CoNi2Cu2 (space group R-3m), -1.5% biaxial strain in the (0001) plane, other dimensions held; PBEsol; net magnetic moment μ 0.52 μ_B/atom
rhombohedral AlFeBi₂O₆ (space group #146), ε_[0001] = +1%, uniaxial; PW91; net magnetic moment μ 0.50 μ_B/atom
cubic Fe (space group #229), (001) plane strained biaxially by -1.6%; PBEsol; net magnetic moment μ 2.02 μ_B/atom; vs measured: unstrained Fe (Im-3m): saturation moment per atom 2.2 μB (bulk)
LaTeVO6 (space group Cc); r²SCAN; net magnetic moment μ 0.22 μ_B/atom
tetragonal FeCaO₂ (space group #123), with the lattice vectors of CaCuO₂; PBE; net magnetic moment μ 0.78 μ_B/atom
tetragonal Pt₄NiCo₂Ir (space group #123); r²SCAN; net magnetic moment μ 0.75 μ_B/atom
rhombohedral Lu₂YNdO₆ (space group #155); PBEsol; net magnetic moment μ 0.30 μ_B/atom
hexagonal ordered MnS₀.₅Se₀.₅ (space group #187), 15 GPa; r²SCAN; net magnetic moment μ 0.00 μ_B/atom
CdMnSe2 (space group R3m); rSCAN (remark: not the ground state); net magnetic moment μ 1.25 μ_B/atom
Ta2CrO6 (space group P42/mnm); r²SCAN; net magnetic moment μ 0.00 μ_B/atom
orthorhombic FeTe (space group #67), (001) plane strained biaxially by +2.4%; HSE06; net magnetic moment μ 0.00 μ_B/atom
rhombohedral Bi₂Ni₂SrO₈ (space group #148); PBE+U; net magnetic moment μ 0.00 μ_B/atom
trigonal Al₂YTiO₆ (space group #164), sheared by +6.75% between the [11̄00] and [0001] axes; PBE; net magnetic moment μ 0.10 μ_B/atom
rhombohedral MnCr₃Si₄ (space group #146), +1.6% equibiaxial strain in (0001), other strain components zero; PBE (remark: doubtful); net magnetic moment μ 0.40 μ_B/atom
hexagonal FeRbCl₃ (space group #194), (0001) plane strained biaxially by +2%; HSEsol; net magnetic moment μ 0.80 μ_B/atom
monoclinic MoCrTi₄N₆ (space group #12); PBEsol; net magnetic moment μ 0.18 μ_B/atom
tetragonal Ni₂Fe (space group #139), +2.4% equibiaxial strain in (001), other strain components zero; PBEsol; net magnetic moment μ 1.28 μ_B/atom; vs measured: unstrained Ni2Fe (alloy, Fm-3m): saturation moment per atom 1.444 μB (2 K, SQUID)
CuPb3O4 (space group Fmm2); r2SCAN+rVV10; net magnetic moment μ 0.00 μ_B/atom
tetragonal Al₂MnRu (space group #123); LDA (remark: doubtful); net magnetic moment μ 0.56 μ_B/atom
orthorhombic EuSr (space group #65), sheared by +1.5% between the [010] and [001] axes; r²SCAN; net magnetic moment μ 0.00 μ_B/atom
tetragonal HfFe₂BaO₆ (space group #123); PBEsol; net magnetic moment μ 0.54 μ_B/atom
rhombohedral Ti₂YLaO₆ (space group #155), 8 GPa; PBE; net magnetic moment μ 0.19 μ_B/atom
ErNbO4 (space group I-4m2), +4.5% biaxial strain in the (001) plane; r²SCAN; net magnetic moment μ 0.50 μ_B/atom
cubic Ti₂CoO₄ (space group #227), with the lattice vectors of CoCr₂O₄; optB88-vdW; net magnetic moment μ 0.19 μ_B/atom